r2SCAN+rVV10 predicts that Sr<sub>2</sub>Pd<sub>2</sub>In [C2/c] has a heat of formation of -0.70 eV per atom.
rev-vdW-DF2 predicts that NaSnP [P63mc] has a heat of formation of -0.31 eV per atom.
r2SCAN+rVV10 gives CaZn<sub>2</sub>As<sub>2</sub> [P-3m1] a heat of formation of -0.80 eV per atom.
DFT (PBE) gives NaIn<sub>2</sub>Sn [P4/mmm] a heat of formation of -0.11 eV per atom.
r2SCAN+rVV10 predicts that LaPdSnH2 [P63/mmc] has a heat of formation of -0.73 eV per atom.
When ThIr2 (Fd-3m) is measured, the formation enthalpy is -234 kJ/mol (give or take 0.035, by high-temperature direct synthesis calorimetry). r2SCAN meta-GGA predicts that ThIr<sub>2</sub> [I-42d] has a heat of formation of -0.87 eV per atom.
r2SCAN meta-GGA predicts that B<sub>2</sub>CN [P-4m2] has a heat of formation of -0.39 eV per atom.
When CsIO3 (phase not stated) is measured, the formation enthalpy is -526.3 kJ/mol (298 K). r2SCAN+rVV10 gives cesium iodate (CsIO<sub>3</sub>) [I-43m] a heat of formation of -1.09 eV per atom.
r2SCAN meta-GGA gives GaGeSiAs [R3m] a heat of formation of -0.20 eV per atom.
r2SCAN meta-GGA gives Na<sub>2</sub>LiVS<sub>4</sub> [I-42m] a heat of formation of -1.22 eV per atom.
r2SCAN meta-GGA predicts that Ba<sub>3</sub>W<sub>6</sub>P<sub>7</sub> [Amm2] has a heat of formation of -0.56 eV per atom.
r2SCAN meta-GGA predicts that Na<sub>7</sub>LiO<sub>4</sub> [P-43m] has a heat of formation of -1.39 eV per atom.